Task: estimate the r2SCAN result for Co₂Ni₈Pd in C2/m, no. 12.
Answer: stiffness coefficient c11 354 GPa, stiffness coefficient c12 177 GPa, stiffness coefficient c13 115 GPa, stiffness coefficient c22 287 GPa, stiffness coefficient c23 186 GPa and stiffness coefficient c33 352 GPa

Q: What does r2SCAN give for AcH₆Rh in R3̄m, no. 166?
A: The shear modulus G is 41.8 GPa, the modulus of elasticity in tension is 103 GPa, the Poisson ratio is 0.23, the density ρ is 6.89 g/cm^3, the incompressibility K is 64.2 GPa and the universal anisotropy factor A_U is 0.17.

Q: What does r2SCAN give for O₂Pu₂S in P6₃/mmc, no. 194?
A: The average volume per atom is 18 Å³ per atom.
When O2Pu2S (P-3m1) is measured, the volume is 18.13 Å³/atom (diffraction).

Task: estimate the r2SCAN result for Cu3GaAl2Se6 in C2.
Answer: electron effective mass 0.15 mₑ

Q: What does r²SCAN+U give for Co₃O₈Ti in P6₃mc, no. 186?
A: The nearest-neighbour Co–O distance is 1.85 Å and the nearest-neighbour Ti–O distance is 1.91 Å.

Task: estimate the r2SCAN result for Al₂MgO₁₂P₃ in Cc, no. 9.
Answer: saturation magnetization 0.031 T and spin polarisation at the Fermi level -95 %

Task: estimate the r2SCAN result for Sc6MnRh5 in Immm.
Answer: Mn magnetic moment 4.00 μ_B

Q: What does r2SCAN give for BaIrSn in P2₁/c, no. 14?
A: The density of states at the Fermi level with spin-orbit coupling is 0.50 per eV per atom.

Q: What does r²SCAN+U+rVV10 give for Br₃ClCuRb₂ in Immm, no. 71?
A: The average volume per atom is 30 Å³ per atom.

Task: estimate the r2SCAN result for Ba₂O₂₁Se₂Ta₆ in C2/m, no. 12.
Answer: electron effective mass 1.00 mₑ

Q: What does r2SCAN give for GeO₄Pt in P2/m, no. 10?
A: The bulk modulus K is 248 GPa.

Task: estimate the r²SCAN+U result for Cr₂MnO₈Pt in Cmmm, no. 65.
Answer: average volume per atom 10 Å³ per atom

Task: estimate the r²SCAN+U result for Co₂GeO₃ in P1̄, no. 2.
Answer: stiffness coefficient c44 42.3 GPa, stiffness coefficient c55 43.1 GPa, stiffness coefficient c66 35.8 GPa, stiffness coefficient c14 8.0 GPa, stiffness coefficient c15 -5.0 GPa and stiffness coefficient c16 -3.8 GPa

Q: What does r²SCAN+rVV10 give for C₅H₁₂ClNO₂ in P2₁, no. 4?
A: The absolute value of eQV_zz/h at the chlorine nucleus is 8.03 MHz and the position of the highest-frequency peak in the chlorine NQR spectrum is 4.26 MHz.

Q: What does r2SCAN give for AsNa₄S₈Sc₃ in R3̄m, no. 166?
A: The density of states effective mass for electrons is 1.8 mₑ, the effective density of states for electrons at T = 300 K is 6.2e+19 cm⁻³, the energy separation to the next conduction band is 0.00 eV, the hole effective mass is 1.2 mₑ, the valence band DOS mass is 5.7 mₑ and the N_v at 300 K is 3.4e+20 cm⁻³.

Task: estimate the r2SCAN result for MoNa₂O₆Pa in C2/m, no. 12.
Answer: formation enthalpy -2.7 eV/atom

Q: What does r²SCAN+rVV10 give for C₉H₁₃CuIN₉S₃ in P1̄, no. 2?
A: The average partial charge on copper by Bader partitioning is 0.64 e, the average partial charge on carbon by Bader partitioning is 0.74 e, the average partial charge on nitrogen by Bader partitioning is -0.97 e, the average partial charge on hydrogen by Bader partitioning is 0.14 e, the average partial charge on sulfur by Bader partitioning is 0.10 e and the average partial charge on iodine by Bader partitioning is -0.67 e.

Task: estimate the r2SCAN result for AlF₆KZn in Pnma, no. 62.
Answer: electron effective mass 0.58 mₑ

Q: What does r²SCAN+rVV10 give for C₉H₁₂Cl₂NO₄P in P1̄, no. 2?
A: The average volume per atom is 10 Å³ per atom.

Task: estimate the r²SCAN+U result for FeGe₂O₇Sm in P2₁/c, no. 14.
Answer: spacing between the uppermost valence band and the next one of like spin 0.00 eV

Q: What does r2SCAN give for CuO₂Zr₄ in Cmcm, no. 63?
A: The mean interband ε″ (800–2500 nm) is 33.

Q: What does r2SCAN give for CrGa₂Pt₈ in C2/m, no. 12?
A: The largest on-site spin moment (sphere-integrated) is 3.13 μ_B.

Task: estimate the r2SCAN result for B₃CaW in P2₁/m, no. 11.
Answer: real part of the dielectric function at 633 nm 2.7 and imaginary dielectric function ε_2(633 nm) 19

Q: What does r2SCAN give for Ag₂Bi₂O₂SSe in P4mm, no. 99?
A: The electron effective mass is 0.26 mₑ.